DFT results

| Crystal | Space group | Case | expt. | Method | Remark | Result |
|---|---|---|---|---|---|---|
| zincblende boron phosphide | F-43m, no. 216 | - | band gap 2.1 eV | AM05 | - | calculated energy gap 1.19 eV |
| zinc(II) oxide(10-10) surface | - | film 11.4 angstroms in thickness | ionisation energy 7.82 eV ((10-10) face) | HSE06@PBE | - | ionisation energy 7.36 eV |
| magnesium metagermanate | Cm, no. 8 | - | MgGeO3 (C2/c): volume 10.88 Å³/atom (293 K, diffraction) | rigid-ion Morse (force field) | - | volume per atom 10.9 Å^3/atom |
| Rb4TiSe4 | P-43m | neutral Ti vacancy, 36-atom cell, from the pure elements | - | PBE | doubtful: it includes the strain energy of another functional's geometry | ΔEf 6.68 eV |
| MgGeTiSnO6 | R3, no. 146 | - | - | PBE | - | theoretical density 4.928 g cm⁻³; avg. NN distance rNN 2.005 Å; unit cell dimension a 5.362 Å; c-axis lattice parameter 14.60 Å; mean interatomic distance between tin and its 6 nearest neighbouring atoms 2.122 Å; mean interatomic distance between titanium and its 6 nearest neighbouring atoms 2.031 Å |
| Al8CuCoRu2 | P4/mmm, no. 123 | neutral Cu-on-Al antisite defect, 24-atom cell, μi = μi(pure element) | - | PBE | - | ΔEf 0.57 eV |
| Mo2Hf2C3 | R3m, no. 160 | neutral Mo vacancy (6-fold site), 28-atom cell, μi = μi(pure element) | - | PBEsol | - | ΔEf 5.29 eV |
| ReWMo2O12 | I4mm | - | - | PBE | - | electronic DOS in a window of about ±0.4 eV centered on the Fermi energy 0.140 states/eV per atom |
| zinc monoarsenide(100) surface | Pbca, no. 61 | film 8.6 angstroms in thickness | - | PBE | - | avg. NN distance rNN 2.456 Å; distance between the top and bottom atomic planes of the slab 7.875 Å; minimum nearest-neighbour distance 2.421 Å |
| ordered Ta0.75Nb0.25S2 | - | substitutional Se impurity at the S site (next to 1 Nb and 2 Ta) in a sheet, sublattice concentration 1/24 | - | PBEsol | - | electron work function 5.97 eV |
| rutile titania(110) surface | P42/mnm, no. 136 | film 12.9 angstroms in thickness | TiO2 (rutile, P42/mnm): mean surface energy 2.2 J/m² (calorimetry) | MACE-MPA-0+D3(BJ) (machine-learned potential) | - | surface formation energy 0.70 J m⁻² |
| C54 titanium disilicide(010) surface | - | film 10.2 angstroms in thickness | - | LDA | - | avg. NN distance rNN 2.488 Å; distance between the top and bottom atomic planes of the slab 9.195 Å; minimum nearest-neighbour distance 2.466 Å |
| In4CuAg | I422, no. 97 | - | - | PBEsol | without LO-TO splitting | top zone-centre optical mode 196 cm-1 |
| ordered In0.6Al0.4As0.4Sb0.6(100) surface | Imm2, no. 44 | film 4.4 angstroms in thickness | - | PBE | - | ionisation energy 4.80 eV |
| Al6As5Sb | P3m1 | - | - | PBE | - | formation energy from the elements -0.42 eV per atom |
| NiCuAl3 | P-3m1 | Au substituting for Cu, 1 in 6 | - | r2SCAN | - | ΔE_sub -0.17 eV |
| PtSnTeSSe2 | - | neutral Se-on-Pt antisite defect in a sheet, calculated in a cell of 36 atoms | - | PBE | doubtful | electron affinity 4.31 eV |
| zinc silicon nitride | P3m1, no. 156 | - | - | PET-MAD-S 1.6 (machine-learned potential) | - | volume per atom 10.4 Å^3/atom |
| ordered Ge1.5Sn0.5SiN4 | Pm, no. 6 | - | - | LDA | doubtful: it includes the strain energy of another functional's geometry | enthalpy of mixing ΔH_mix from the Pm end members Ge3Si3N8 and Ge3Sn3N8 39.61 meV/atom |
| In2GaS3 | - | sheet | - | PBE+D3 | doubtful | ionisation energy 6.08 eV |
| ordered AlIn0.5Ga0.5NAs | Cmm2, no. 35 | - | - | r²SCAN+rVV10 | doubtful: it includes the strain energy of another functional's geometry | enthalpy of mixing ΔH_mix from the Cmm2 end members In3GaN2As2 and Al3GaN2As2 23.95 meV/atom |
| ordered Mg0.75Zn0.25O(11-20) surface | R-3m, no. 166 | film 4.5 angstroms in thickness | - | r²SCAN+D4 | - | electron affinity 3.38 eV |
| Zn3Hg5CdMg3S12 | P31m, no. 157 | - | - | PET-MAD-S 1.6 (machine-learned potential) | - | bulk modulus B0 60 GPa |
| ZrHf5N6(100) surface | C2/m, no. 12 | film 20.3 angstroms in thickness | - | r2SCAN | - | electronic DOS in a window of about ±0.2 eV centered on the Fermi energy 0.302 states/eV per atom |